| compound | space group | system | functional | remark | workfunction [eV] | observed |
|---|---|---|---|---|---|---|
| Cr3C | Pnma | (010) surface, 9.9 Å film | HSE12s | - | 4.44 | - |
| trigonal Mo2Ta3W4 | #164 | (0001) face, 16.5 Å film | SCAN+rVV10 | - | 3.77 | - |
| LaAuGe | - | (11-20) film, about 9 Å thick (on the ordered crystal's own axes), with Cd for the outermost Au | HISS | - | 4.18 | - |
| tetragonal Ru4Sc3V | #123 | (110) face, 8.8 Å film | r²SCAN+SOC | - | 4.17 | - |
| hexagonal AgPd | #187 | (11-20) face, 5.6 Å film | BLYP | - | 4.47 | - |
| AgCu3Pd2 | - | (101) thin film, about 8 Å thick ({310} on the underlying cubic axes), with Li for the outermost Cu | DFT (r2SCAN) | - | 3.64 | - |
| Cr8Rh | I4/mmm | (101) surface, 10.8 Å film | DFT (r2SCAN) | - | 4.02 | - |
| MgYPt2 | P4/mmm | (110) surface, 7.3 Å film | HSE12+SOC | doubtful | 3.86 | - |
| Nb2PdTe6 | - | freestanding sheet | r²SCAN+SOC | - | 4.79 | - |
| tetragonal LaPdRuSi2 | #119 | (100) face, 12.3 Å film | MGGAC | - | 4.07 | - |
| tetragonal GdRuSi | #129 | (100) face, 8.3 Å film | DFT (r2SCAN) | - | 3.62 | - |
| orthorhombic PdTa3 | #65 | (100) face, 6.9 Å film | HSE12s | - | 4.10 | - |
| NiSn | P6/mmm | (10-11) surface, 11.4 Å film | DFT-PBEsol | - | 4.59 | - |
| Ti3Fe2Al | P4/mmm | (101) surface, 11.1 Å film | DFT (r2SCAN) | - | 3.77 | - |
| tetragonal Bi2CuTi4 | #140 | (101) face, 8.7 Å film | DFT (r2SCAN) | - | 3.81 | - |
| tetragonal CeFe2P2 | #139 | (100) face, 7.6 Å film | hybrid DFT (HSE06) | - | 4.05 | - |
| TaPt2 | Immm | (010) surface, 9.8 Å film | hybrid DFT (HSE06) | - | 4.72 | - |
| tetragonal COTi2 | #141 | (110) face, 6.0 Å film | DFT-PBEsol | - | 3.37 | - |
| CY2 electride | #166 | (10-11) face, 6.1 Å film | DFT (r2SCAN) | - | 2.89 | CY2 (R-3m): work function 2.9 eV (polycrystal, photoelectron spectroscopy) |
| Zr2PdNi2 | - | (100) film, about 10 Å thick (on the ordered crystal's own axes) | DFT-PBEsol | - | 3.80 | - |
| Rh4Pd | Immm | (001) surface, 20.2 Å film | DFT-PBEsol | - | 4.87 | - |
| tetragonal CoRhTaZn | #119 | (100) face, 6.0 Å film | DFT-PBEsol | - | 4.61 | - |
| hexagonal Fe2Mg | #194 | (10-10) face, 8.3 Å film | DFT (r2SCAN) | - | 3.87 | - |
| orthorhombic AlNi4 | #74 | (001) face, 17.8 Å film | hybrid DFT (HSE06) | doubtful: the cells may be in different spin or electronic states, so their differences needn't come from the stated change | 3.88 | - |
| cubic GaSc2Zn | #225 | (110) face, 4.7 Å film | HISS | - | 3.79 | - |
| monoclinic IrS4Sn | #10 | freestanding sheet, 1 layer | rVV10 | - | 6.38 | - |
| Zr3Pt2PdZn3 | P-62m | (10-10) surface, 6.2 Å film | SOGGA | - | 3.80 | - |
| CoNiInSb | P21 | (001) surface, 15.3 Å film | r²SCAN+rVV10 | - | 4.20 | - |
| rhombohedral Ni7Ti6 | #166 | (10-11) face, 12.1 Å film | r²SCAN+rVV10 | - | 4.09 | - |
| Ag3In3Mg | - | (0001) thin film, about 11 Å thick (on the ordered crystal's own axes) | DFT (LDA) | - | 4.39 | - |
| YZr4Ru5 | P4/mmm | (110) surface, 9.2 Å film | HISS | - | 4.11 | - |
| tetragonal Al8In | #139 | (100) face, 4.4 Å film | DFT-PBEsol | - | 4.29 | - |